{"compound": "orthorhombic Ca4PtN3", "space_group": "Amm2", "method": "r²SCAN+rVV10", "volume [Å³ per atom]": 19.6}
{"compound": "SrAu2Si2", "space_group": "I4/mmm", "method": "r2SCAN", "volume [Å³ per atom]": 19.9, "observed": "volume = 19.36 Å³/atom (diffraction)"}